GFN1-xTB (tight binding) gives Al4P2AsSb (Amm2) ((001) in-plane biaxial strain of -0.75%) an energy relative to the unstrained cell of 0.734 meV/atom and a mean in-plane stress, positive in tension of -0.697 GPa.
r2SCAN gives Hf2GeN4 (I-42d) (+1.2% uniaxial strain along [001]) a calculated smallest direct gap of 2.153 eV.
HSE06 gives In3Al4P4As3 (R3m) (P = 1 GPa) a change in volume of -1.300 %.
PBEsol predicts that BeZn3S4 (P-4m2) has a volume of 18 Å³/atom.
HISS predicts that SnPb3STe2Se (Pm) has a calculated band gap of 0.5 eV.
Experimentally, unstrained GaN (hexagonal, P63mc) has a band gap of 3.45 eV. HSE06 gives rock-salt GaN (Fm-3m) (-3% biaxial strain in the (111) plane, other dimensions held) a calculated smallest direct gap of 4.942 eV, an energy relative to the unstrained cell of 37.22 meV/atom and a mean in-plane stress, positive in tension of -22.83 GPa.
In experiments on RhHf (Pm-3m), the volume is 16.80 Å³/atom (diffraction). PBEsol predicts that RhHf (Pm-3m) has a volume of 17 Å³/atom.
SevenNet-l3i5+D3(BJ) (machine-learned potential) gives PNO2F6 (C2/m) (remark: doubtful: it relaxed to a cell whose proportions differ from the given one's by over 8%) a lowest optical phonon at the zone centre (negative if imaginary) of 27.11 cm⁻¹.
PBEsol predicts that Al3Ge (Pm-3m) (remark: doubtful) has a mean Fermi velocity of 9.878 10⁵ m/s.
PBEsol predicts that Cd3HgSSeTe2 (Amm2) has a bulk modulus of 47 GPa.
r2SCAN-L gives Hf5TiS6 (P-62m) a density of states within about 0.4 eV of the Fermi level of 0.147 states/eV per atom.
N12 predicts that Ni5CuAl4 (P4/mmm) has an energy of formation of -0.6 eV/atom.